Simulation summary

Within optPBE-vdW, calcium metaantimonate (C2/m) is found to have a theoretical bandgap of 1.57 eV. In the lab, CaSb2O6 (P-31m) shows a band gap of 5.0 eV (powder, optical).
Within DFT-PBEsol, In3GaBNP4 (Cm) is found to have a theoretical bandgap of 0.00 eV.